Simulation summary

## Rb3Al2GaBi3H3 (No. 146)
DFT-PBEsol results
calculated E_gap: 0.32 eV

## CaI2 (No. 189)
r2SCANh results
calculated E_gap: 3.94 eV
expt.: CaI2 (P-3m1): band gap = 6.0 eV

## CaIrGe2 (R-3m), on the lattice of SrIrGe2
DFT-r2SCAN results
calculated E_gap: 0.00 eV

## AlSe (R-3m)
HSE12s results
calculated E_gap: 1.80 eV

## PtCu2Al (F-43m)
HSE12s results
calculated E_gap: 0.00 eV

## tetragonal SrTiO3 (I4/mcm), +1% uniaxial strain along [100]
r2SCAN+D3(BJ) results
calculated E_gap: 2.25 eV
expt.: unstrained SrTiO3 (perovskite, I4/mcm): band gap = 3.26 eV (single crystal, 3 K, optical absorption)

## RhCo3Zn4 (No. 123)
DFT-HSE06 results
remark: doubtful: the cell isn't fully relaxed
calculated E_gap: 0.00 eV

## Ag2Zn (I4/mmm)
DFT-HSE06 results
calculated E_gap: 0.00 eV